Simulation summary

We ran SevenNet-l3i5+D3(BJ) (machine-learned potential) on stannite Cu2HgSnSe4 (I-42m) (+0.5% uniaxial strain along [110]) and found that its V/N is 24.5 Å3/atom. Measurements on unstrained Cu2HgSnSe4 (I-42m) find a volume of 24.25 Å³/atom (diffraction).

When L12 Ni₃Fe (ε = -3% along [110], all other strain components zero) is calculated with PBEsol, the lowest q = 0 optical phonon frequency ν_opt (minus sign if imaginary) is 216.1 1/cm.

When SrCaPt₃Zn (R3m) (ε = +1.5% along [11̄00], all other strain components zero) is calculated with PBEsol (remark: without LO-TO splitting), the highest Γ-point phonon frequency is 221 1/cm.

We ran PET-MAD-S 1.6 (machine-learned potential) on ScGaF₆ (R3̄) and found that its bulk modulus K is 23 GPa.

When MgZnSe2 (R3m) (-3.6% biaxial strain in the (0001) plane) is calculated with G0W0+BSE, the n at 589 nm including e–h interaction is 2.633.

We ran HSE06 on Na2ThAs2 (P-3m1) (+2.4% biaxial strain in the (11-20) plane) and found that its lattice parameter a is 4.541 Å, its unit-cell parameter c is 7.774 Å, its D_calc is 5.213 g/cc, its mean nearest-neighbour distance is 2.930 Å, its shortest bond length from Na to its first coordination sphere is 2.907 Å and its distance from Na to its farthest first-shell neighbor is 3.298 Å.

We ran PET-OMat-S (machine-learned potential) on orthorhombic copper germanium selenide ((010) biaxial strain, ε = -0.5%) and found that its V/N is 22.2 Å3/atom. Experimentally, unstrained Cu2GeSe3 (Cc) has a volume of 21.48 Å³/atom (293 K, diffraction).

When CuGaW₂O₆ (R3) ((0001) biaxial strain, ε = +0.8%) is calculated with PBEsol, the V/N is 10.5 Å3/atom.